Calculated properties

compound, symmetry, case, method, remark, result, experiment
Fe1 Ge1 Os1 Rh1, F4̄3m, -, HSE, -, calculated bandgap 0.00 eV, -
wurtzite silicon carbide, -, -, r2SCAN+D4, -, volume per atom 10.3 Å3/atom, volume 10.34 Å³/atom (diffraction)
HfAlC2, P4/mmm, -1.2% uniaxial strain along [001], SCAN, -, electronic DOS in a window of about ±0.2 eV centered on the Fermi energy 0.571 states/eV per atom; avg. Fermi velocity vF 4.690 10⁵ m/s; strain energy per atom 1.539 meV per atom; uniaxial stress (tension positive) -3.761 GPa, -
Br1 Cl5 Cs2 Ge1, I4mm, +0.8% uniaxial strain along [110], PET-OMat-S (machine-learned potential), without LO-TO splitting, highest Γ-point phonon frequency 280 1/cm, -
spinel CdIn2O4, Fd-3m, -, r²SCAN, -, "lowest zone-center optical phonon frequency (negative if imaginary) 86.53 1/cm; orientationally averaged electronic relative permittivity εr,∞ 4.376; isotropically averaged refractive index n(λ → ∞) 2.092; optical birefringence (extraordinary minus ordinary) 0.000", -
CuAu-I ordered In₀.₅Ga₀.₅As, -, +2% uniaxial strain along [001], MS2, -, calculated bandgap 0.16 eV, "unstrained In0.5Ga0.5As (alloy, F-43m): band gap 0.81 eV"
Cd2 Hg1 Te4 Zn1, Pm, -, r2SCAN+SOC, doubtful: it includes the strain energy of another functional's geometry, excess enthalpy over a mechanical mixture of Pm Cd₃ZnTe₄ and Pm Hg₃ZnTe₄ 1.968 meV per atom, -
Cl5 In3 Na2, C2/m, -, r2SCAN+SOC, -, ΔEf -1.37 eV/atom, -